crystal; space group; case; method; remark; result; measured
Pt₅Ag₃; #38; -; optPBE-vdW; -; near-Fermi-level density of states (DOS, window half-width ≈ 0.2 eV) 0.809 states/eV per atom; -
Mo₅CoPd₃Pt; #25; -; vdW-DF2; doubtful: it includes the strain energy of another functional's geometry; ΔEf 0.13 eV/atom; -
SrBaSb; #139; -; DFT (PBEsol); -; cell volume per atom 37.6 Å³ per atom; -
scheelite-type ScVO₄; #88; -; DFT-LDA; -; calculated E_gap 2.46 eV; ScVO4 (I41/amd): optical gap 3.49 eV (77 K, lowest band of the luminescence excitation spectrum)
CdNbF₆; #225; -; DFT (PBEsol); -; "Hill shear modulus 21.00 GPa; Young's modulus (Voigt–Reuss–Hill average) 57.56 GPa; elastic tensor component C11 164.9 GPa; elastic tensor component C12 28.34 GPa; elastic tensor component C44 6.80 GPa; νH 0.370"; -
Pd₃Co; #194; -; DFT (PBEsol); -; "a-axis lattice constant 5.383 Å; cell length c 4.381 Å; mass density 11.43 g/cc; average distance from each atom to its closest neighbor 2.650 Å; minimum distance from Pd to its nearest neighbors 2.644 Å; longest Pd–neighbour distance in the first coordination sphere 2.739 Å"; -
Mo₃Ag; #223; -; M06-SX; -; near-Fermi-level density of states (DOS, window half-width ≈ 0.2 eV) 0.475 states/eV per atom; -
KVSe₂; #194; -; DFT-LDA; -; cell volume per atom 19.9 Å³ per atom; -
Cu₂Se; #164; -; r2SCAN+rVV10; doubtful; mean Fermi velocity ⟨vF⟩ 4.846 10⁵ m/s; -
Ga₂SiO₅; #62; at 9 GPa; HSE06 hybrid DFT; -; calculated Eg^dir 5.946 eV; -
PbAl₂HfO₆; #38; -; HSE06 hybrid DFT; -; cell volume per atom 11.1 Å³ per atom; -
Hf₃Pt₂NiAl₃; #189; -; optB88-vdW; -; ΔEf -0.93 eV/atom; -
N₃Cl; #36; -; rev-vdW-DF2; -; electron band mass 1.58 m₀; -
ZnBi₂Se₄; #160; -; r2SCAN+rVV10; -; calculated Eg^dir 0.857 eV; -
CaAg2AlSe4; I222; -; r2SCAN meta-GGA; -; calculated E_gap 0.00 eV; -
Ga₇P₂Bi₂Sb₃; #160; -; DFT (PBEsol); -; ΔEf -0.07 eV/atom; -
CaZn₂Ga; #166; -; r2SCAN meta-GGA; -; cell volume per atom 20.6 Å³ per atom; -
SrZrSO₆; #149; -; DFT-LDA; doubtful: it includes the strain energy of another functional's geometry; ΔEf -2.59 eV/atom; -
La₂Si₂O₇; #12; -; r2SCAN meta-GGA; doubtful; hole effective mass mh* harmonically averaged over directions 1.226 m₀; -
MnPtNiGa; #216; at 8 GPa; DFT (PBEsol); -; cell volume per atom 12.7 Å³ per atom; -
VPd2Au; R-3m; -; r2SCAN meta-GGA; -; "mass density 12.62 g/cc; average distance from each atom to its closest neighbor 2.663 Å; a-axis lattice constant 2.780 Å; cell length c 27.16 Å; smallest separation between any gold atom and another atom 2.780 Å"; -
CSe₂; #136; -; HSE06+D3; doubtful: it relaxed to a cell whose proportions differ from the given one's by over 8%; calculated E_gap 3.26 eV; -
LaYRh2In4; C2/m; -; SCAN; -; near-Fermi-level density of states (DOS, window half-width ≈ 0.4 eV) 0.462 states/eV per atom; -
C4H12Br4FeAs; F-43m; at 2 GPa; DFT-LDA; -; "largest atomic spin magnetic moment 3.521 μB; hole effective mass mh* harmonically averaged over directions 0.925 m₀"; -